First-principles data

crystal & symmetry & functional & remark & volume [Å³ per atom] & expt. \\
\hline
Mg2Hg2Pb3GeAs8 & C2 & PET-OMat-S (machine-learned potential) & - & 30 & - \\
Sc$_{5}$Sb$_{2}$As$_{2}$S & Imm2 & PBEsol & - & 21 & - \\
monoclinic V6C5 & C2/m & PET-MAD-S 1.6 (machine-learned potential) & - & 10 & V6C5 (P3112): volume 9.79 Å³/atom (diffraction) \\
HfZr$_{2}$TiN$_{4}$ & P$\bar{6}$m2 & r2SCAN & - & 11 & - \\
NpPd$_{2}$Ge$_{2}$ & I4/mmm & r2SCAN & - & 19 & - \\
LiCl & P42/mnm & PBEsol & - & 21 & LiCl (Fm-3m): volume 17.00 Å³/atom (diffraction) \\
Cr$_{2}$Co$_{5}$Ir & I4/mmm & HISS & doubtful: the cell isn't fully relaxed & 13 & - \\
Sr$_{2}$LaTe$_{3}$ & P$\bar{3}$m1 & PET-MAD-S 1.6 (machine-learned potential) & - & 36 & - \\
Ni$_{3}$Ag$_{3}$Au$_{2}$In$_{16}$ & I222 & r2SCAN & - & 21 & - \\
CoCu$_{7}$Al$_{2}$ & Pm & PET-OMat-S (machine-learned potential) & - & 12 & - \\
Ir$_{3}$Co$_{4}$ & R$\bar{3}$m & PBEsol & - & 12 & - \\
YSi & Cmcm & HSE06 & - & 22 & - \\